Simulation summary

SevenNet-l3i5 (machine-learned potential) run on MgZnPI (Pc, monoclinic), m/n superlattice, m = 2, n = 2 finished: volume = 28.3 Å³ per atom
PET-MAD-S 1.6 (machine-learned potential) run on TaVNbCN2 (Amm2, orthorhombic), m/n superlattice, m = 1, n = 1 finished: volume = 10.9 Å³ per atom
revTPSS run on NaSbSe2 (Pmmn) finished: volume = 25.5 Å³ per atom
GGA-PBEsol run on CsVBr3 (P63/mmc, hexagonal) (remark: not the ground state) finished: volume = 30.8 Å³ per atom [expt.: volume = 31.36 Å³/atom (diffraction)]
PET-MAD-S 1.6+D3(BJ) (machine-learned potential) run on CdHgZn2S4 (P3m1, trigonal), m/n superlattice, m = 1, n = 1 finished: volume = 22.2 Å³ per atom
EAM (force field) run on Fe4CoCuNi2 (P4/mmm, tetragonal), m/n superlattice, m = 1, n = 1 finished: volume = 11.5 Å³ per atom
SevenNet-l3i5 (machine-learned potential) run on TaNbO4F2 (Pmma), 2 + 2 superlattice finished: volume = 15.7 Å³ per atom
PET-MAD-S 1.6 (machine-learned potential) run on bismuth antimonide (BiSb) (P2/m, monoclinic), m/n superlattice, m = 1, n = 1 finished: volume = 34.5 Å³ per atom
GFN1-xTB (tight binding) run on SnSi3 (P3m1, trigonal) finished: volume = 24.1 Å³ per atom
PET-MAD-S 1.6 (machine-learned potential) run on silver gallium telluride (AgGaTe2) (P3m1, trigonal) finished: volume = 31.4 Å³ per atom [expt.: AgGaTe2 (I-42d): volume = 29.51 Å³/atom (diffraction)]
LDA run on In2AlPSb2 (I-4m2, tetragonal) finished: volume = 29.1 Å³ per atom
PW91 run on NbTiN2 (P-3m1, trigonal) finished: volume = 10.4 Å³ per atom
PET-OMat-S (machine-learned potential) run on GaAlP2 (P3m1) finished: volume = 20.9 Å³ per atom
PET-OMat-S (machine-learned potential) run on Co3SiGe (P3m1, trigonal), m/n superlattice, m = 2, n = 2 finished: volume = 12.4 Å³ per atom
PET-OMat-S+D3(BJ) (machine-learned potential) run on SrCaH4 (P4/nmm), 2 + 2 superlattice finished: volume = 14.6 Å³ per atom
PET-OMAD-S (machine-learned potential) run on In3As2P (P3m1, trigonal) finished: volume = 27.3 Å³ per atom
r²SCAN run on RhSi (Pnma) finished: volume = 13.7 Å³ per atom [expt.: RhSi (P21/c): volume = 13.04 Å³/atom (diffraction)]
revPBE run on MoWO6 (R-3m, rhombohedral), m/n superlattice, m = 2, n = 2 finished: volume = 14.1 Å³ per atom
PET-OMAD-S (machine-learned potential) run on Au (Fm-3m) finished: volume = 16.9 Å³ per atom [expt.: volume = 16.88 Å³/atom (293 K, diffraction)]
GFN1-xTB (tight binding) run on Si2SnGe (Pmm2, orthorhombic), m/n superlattice, m = 2, n = 2 finished: volume = 24.9 Å³ per atom
SevenNet-l3i5 (machine-learned potential) run on Ba2TiSnO6 (P4/mmm, tetragonal) finished: volume = 13.9 Å³ per atom
rigid-ion Morse (force field) run on gadolinium scandate (GdScO3) (P-3m1, trigonal), m/n superlattice, m = 4, n = 4 finished: volume = 13.2 Å³ per atom [expt.: GdScO3 (Pnma): volume = 12.47 Å³/atom (diffraction)]
vdW-DF-C09 run on ferroelectric LiNbO3 (R3c) finished: volume = 10.6 Å³ per atom [expt.: volume = 10.61 Å³/atom (293 K, diffraction)]
SevenNet-l3i5 (machine-learned potential) run on MgZnO2 (P-4m2, tetragonal) finished: volume = 12.3 Å³ per atom